DFT results

1. ZnCd$_{3}$Se$_{4}$ [Amm2]: DFT (PBEsol) highest Γ-point phonon frequency of the simulation cell 207.4 cm^-1, energy relative to the composition-weighted average of CdSe and ZnSe in their P42/mnm forms 11.88 meV atom⁻¹
2. Ba$_{2}$ZrGeO$_{6}$ [P4/mmm]: rigid-ion Morse (force field) G$_{Hill}$ 107.1 GPa, Young's modulus (Voigt–Reuss–Hill average) 268.5 GPa, single-crystal elastic constant C11 317.0 GPa, single-crystal elastic constant C12 102.1 GPa, single-crystal elastic constant C13 115.6 GPa, single-crystal elastic constant C33 339.7 GPa
3. Cd$_{3}$Zn$_{2}$Se$_{3}$STe [Cm], uniaxially strained by +1% along [010]: HSE06 hybrid DFT unit-cell edge length a 22.15 Å, unit-cell edge length b 4.268 Å, unit-cell edge length c 5.912 Å, calculated density 5.328 g cm⁻³, mean nearest-neighbour (NN) spacing 2.519 Å, minimum first-shell distance around Cd 2.561 Å
4. InGaPSb [Pm]: HSE06 hybrid DFT volume 27.1 Å³/atom
5. ZnAlBO$_{4}$ [I$\bar{4}$], (001) plane strained biaxially by -1.6%: DD-r²SCANH calculated band gap 8.17 eV
6. Ca$_{2}$La$_{2}$Ru [P4/mmm]: vdW-DF-C09 volume 33.9 Å³/atom
7. LaAuO$_{2}$ [R$\bar{3}$m]: TM volume 19.2 Å³/atom
8. BaTiO$_{3}$ [R$\bar{3}$]: r²SCAN+D3(BJ)-ATM (remark: without LO-TO splitting) highest phonon wavenumber at q = 0 (without LO–TO splitting) 697 cm^-1 [experiment: BaTiO3 (tetragonal perovskite, P4mm): highest zone-centre phonon 520 cm⁻¹ (powder, 300 K, Raman spectroscopy)]
9. SrBiAsO$_{6}$ [P312]: HSE06 hybrid DFT volume 14.1 Å³/atom
10. ordered In0.25Ga0.25Al0.5N [#111]: r2SCAN meta-GGA unit-cell edge length a 4.558 Å, unit-cell edge length c 4.558 Å, calculated density 5.165 g cm⁻³, mean nearest-neighbour (NN) spacing 1.944 Å, minimum first-shell distance around In 2.115 Å, distance from In to its farthest first-shell neighbor 2.115 Å
11. Ta$_{2}$HfW$_{3}$ [Cmmm], lattice fixed to that of Ta$_{2}$NbW$_{3}$: r2SCAN meta-GGA λ$_{e}$-ph 0.823, conduction-electron mean free path at room temperature 5.728 nm
12. Y$_{2}$In$_{2}$Se$_{5}$S [Cm]: r²SCAN+D3(BJ) reciprocal of the direction-averaged inverse hole effective mass 0.516 m_e, highest Γ-point phonon frequency of the simulation cell 284.4 cm^-1, energy relative to the composition-weighted average of YInSe$_{3}$ and YInS$_{3}$ in their P3m1 forms 23.96 meV atom⁻¹